* AgCuO (No. 67), +3.6% [001] uniaxial strain: DFT (PBE) volume 15.9 Å³/atom
* SnO2 (P6222): DFT (PBE) volume 23.4 Å³/atom; vs experiment: SnO2 (P42/mnm): volume = 11.92 Å³/atom (diffraction)
* Mg₃HgS₄ (No. 156): PET-OMat-S (machine-learned potential) volume 24.0 Å³/atom
* diamond-cubic germanium (No. 227): MS2 volume 22.6 Å³/atom; vs experiment: volume = 22.63 Å³/atom (diffraction)
* CuInAl₄S₈ (No. 160), biaxial ε∥ = -0.5%, (11-20) plane: DFT (PBE) volume 18.8 Å³/atom
* AlCu (No. 166): PET-OMAD-S (machine-learned potential) volume 13.3 Å³/atom; vs experiment: AlCu (C2/m): volume = 14.03 Å³/atom (diffraction)
* ZnMnF₅ (No. 15): PBE+U volume 13.4 Å³/atom
* γ-titanium monohydride (No. 131), biaxial ε∥ = +3%, (001) plane: DFT (PBE) volume 10.3 Å³/atom
* Zn₂STe (No. 156), biaxial ε∥ = -0.75%, (11-20) plane: PBE+D3(BJ) volume 23.4 Å³/atom
* Fe7CoPdNi5 (P4mm), -1% biaxial strain in the (001) plane: MACE-MPA-0 (machine-learned potential) volume 11.7 Å³/atom
* In₃PAs₂ (No. 44): SevenNet-0 (machine-learned potential) volume 28.3 Å³/atom
* TiWN₂ (No. 25): DFT (PBE) volume 9.9 Å³/atom
* Hf3Zr2CN4 (R3m), +2% biaxial strain in the (10-10) plane: MACE-MPA-0 (machine-learned potential) volume 12.3 Å³/atom
* MnP-type nickel monogermanide: DFT (PBEsol) volume 13.1 Å³/atom; vs experiment: volume = 13.40 Å³/atom (diffraction)
* InGa₃AlP₅ (No. 160), biaxial ε∥ = +2.25%, (0001) plane: PET-OMat-S (machine-learned potential) volume 22.7 Å³/atom
* YSc4In3N8 (Pm), +1% biaxial strain in the (001) plane: MACE-MPA-0 (machine-learned potential) volume 12.6 Å³/atom
* MgCoO2 (Pmc21): rigid-ion Morse (force field) (remark: not the ground state) volume 12.0 Å³/atom
* In₂GaN₃ (No. 156): rSCAN volume 14.2 Å³/atom
* Fe₃Ni₃C₂ (No. 5), -1.5% [001] uniaxial strain: PET-OMat-S (machine-learned potential) volume 9.8 Å³/atom
* RbCd₂BO₃F₂ (No. 155): DFT (PBE) volume 21.7 Å³/atom
* Si7Ge4Sn3 (Cm), +3.6% biaxial strain in the (010) plane: GFN1-xTB (tight binding) volume 25.6 Å³/atom
* zirconium silicon sulfide (ZrSiS) (No. 129): DFT (PBE) volume 17.2 Å³/atom; vs experiment: volume = 16.86 Å³/atom (diffraction)
* In₂GaAlP₄ (No. 8): GFN1-xTB (tight binding) volume 23.8 Å³/atom
* Nb2SnGeO8 (Cmm2): DFT (PBEsol) volume 12.0 Å³/atom